DFT results

Formula; Space group; System; Theory; Remark; Result; measured
Fe2Cs6O5; Cm; Rb_Cs center (18-fold site), 1/12 substitution; HSE06; -; "theoretical largest spacing between adjacent energy levels near the Fermi level 2.612 eV; theoretical energy separation between the highest filled and lowest empty states 2.612 eV; total magnetic moment per cell 0.000 μB; maximum atom-resolved spin moment 3.394 μB"; -
In5CuS4Se4; P-42m; -; DD-r2SCANH; -; "theoretical largest spacing between adjacent energy levels near the Fermi level 1.457 eV; theoretical energy separation between the highest filled and lowest empty states 1.457 eV"; In5CuS4Se4 (phase not stated): band gap 1.3 eV (film, spray-pyrolysed)
α-MoNiO4; -; -; LDA+U+SOC; -; "theoretical largest spacing between adjacent energy levels near the Fermi level 2.878 eV; theoretical energy separation between the highest filled and lowest empty states 2.878 eV"; band gap 2.0 eV
Bi3O5; P-1; As substituting for Bi (site 1 of 4), 1 in 12; LDA; -; "theoretical largest spacing between adjacent energy levels near the Fermi level 1.355 eV; theoretical energy separation between the highest filled and lowest empty states 1.355 eV"; -
Pb2AlNaO6; R3; Na_Al⁰ center, 40-atom host supercell; PBEsol; -; "theoretical largest spacing between adjacent energy levels near the Fermi level 0.655 eV; theoretical energy separation between the highest filled and lowest empty states 0.000 eV"; -
Mo2SSeTe2; P1; P_Se center, 1/6 substitution; rVV10; -; "theoretical largest spacing between adjacent energy levels near the Fermi level 0.398 eV; theoretical energy separation between the highest filled and lowest empty states 0.000 eV"; -
Au4Tl2S3; Pmmn; V_Tl⁰ center, 36-atom host supercell; PBEsol; -; "theoretical largest spacing between adjacent energy levels near the Fermi level 1.003 eV; theoretical energy separation between the highest filled and lowest empty states 0.000 eV"; undoped Au4Tl2S3 (phase not stated): band gap 1.63 eV (direct)
SnNaF2Cl; P2_1/m; V_Cl⁰ center, 30-atom host supercell; r²SCAN; -; "theoretical largest spacing between adjacent energy levels near the Fermi level 2.045 eV; theoretical energy separation between the highest filled and lowest empty states 1.121 eV"; -
Zn2SnSiAs4; I-4; Ge substituting for Si, 1 in 4; HSE06; -; "theoretical largest spacing between adjacent energy levels near the Fermi level 1.268 eV; theoretical energy separation between the highest filled and lowest empty states 1.268 eV"; -
W2FeLiO8; C2/c; -; PBE0-1/3; not the ground state; "theoretical largest spacing between adjacent energy levels near the Fermi level 5.368 eV; theoretical energy separation between the highest filled and lowest empty states 5.368 eV; maximum atom-resolved spin moment 4.243 μB"; ordered moment 4.2 μB (monoclinic wolframite-type double tungstate, for Fe, 5 K, neutron powder diffraction)
BaSrAg2Te2F2; P4mm; Cl substituting for F, 1 in 8; HISS+SOC; -; "theoretical largest spacing between adjacent energy levels near the Fermi level 2.370 eV; theoretical energy separation between the highest filled and lowest empty states 2.370 eV"; -
tetragonal zircon VBiO4; I4_1/amd; Gd_Bi center, 1/6 substitution; HSE06; -; "theoretical largest spacing between adjacent energy levels near the Fermi level 3.680 eV; theoretical energy separation between the highest filled and lowest empty states 3.680 eV; total magnetic moment per cell 7 μB; maximum atom-resolved spin moment 6.845 μB"; -
GeS2; I-42d; Nb_Ge center, 1/10 substitution; GW (G₀W₀@HSE06); doubtful; theoretical largest spacing between adjacent energy levels near the Fermi level 1.998 eV; undoped GeS2 (amorphous): optical gap 3.15 eV
MoCuO4-III; -; H_O center (next to 1 Cu and 2 Mo), with 6.25% hydrogen; r2SCAN0; "not the ground state; doubtful"; "theoretical largest spacing between adjacent energy levels near the Fermi level 2.184 eV; theoretical energy separation between the highest filled and lowest empty states 2.184 eV"; -
ordered ZnCl1.5Br0.5; Pmm2; -; HSE06+D3; -; "theoretical largest spacing between adjacent energy levels near the Fermi level 4.375 eV; theoretical energy separation between the highest filled and lowest empty states 4.375 eV"; -
WGdO4Cl; C2/m; Te_Cl center, 1/4 substitution; HISS; doubtful; theoretical largest spacing between adjacent energy levels near the Fermi level 2.120 eV; -
FeKSe2; C2/c; Ti_Fe center, 1/8 substitution; HSE06; -; "theoretical largest spacing between adjacent energy levels near the Fermi level 1.131 eV; theoretical energy separation between the highest filled and lowest empty states 0.696 eV; total magnetic moment per cell 4 μB; maximum atom-resolved spin moment 3.627 μB"; -
ordered Ga0.25Al0.75Sb; Pmm2; As_Sb center (next to 3 Al and 1 Ga), 1/16 substitution; DD-RSH-CAM; -; "theoretical largest spacing between adjacent energy levels near the Fermi level 1.380 eV; theoretical energy separation between the highest filled and lowest empty states 1.380 eV"; -
CdI2-type SiS2; -; Se_Si center, 1/9 substitution; MGGAC; -; "theoretical largest spacing between adjacent energy levels near the Fermi level 2.010 eV; theoretical energy separation between the highest filled and lowest empty states 2.010 eV"; -
antifluorite Mg2C; -; Ge_Mg center, 1/32 substitution; HSE06; doubtful; "theoretical largest spacing between adjacent energy levels near the Fermi level 1.289 eV; total magnetic moment per cell 0.500 μB; maximum atom-resolved spin moment 0.050 μB"; -
Ga4InBP6; P3m1; -; r2SCANh; -; "theoretical largest spacing between adjacent energy levels near the Fermi level 0.951 eV; theoretical energy separation between the highest filled and lowest empty states 0.951 eV"; -
Hf3ZrS7Se; Pm; Pt substituting for Hf (site 2 of 3), 1 in 6; HSE06+D3(BJ); -; "theoretical largest spacing between adjacent energy levels near the Fermi level 1.405 eV; theoretical energy separation between the highest filled and lowest empty states 1.405 eV"; -
TiNa2F6; P-31m; V_Na⁰ center, 27-atom host supercell; rMS-RPBEl; -; "theoretical largest spacing between adjacent energy levels near the Fermi level 4.944 eV; theoretical energy separation between the highest filled and lowest empty states 0.000 eV"; -
NiAsO2; P1; V_O⁰ center (site 2 of 4), 32-atom host supercell; HSE06; "not the ground state; doubtful: the cell isn't fully relaxed"; "theoretical largest spacing between adjacent energy levels near the Fermi level 1.835 eV; theoretical energy separation between the highest filled and lowest empty states 1.835 eV; total magnetic moment per cell 8 μB; maximum atom-resolved spin moment 1.733 μB"; -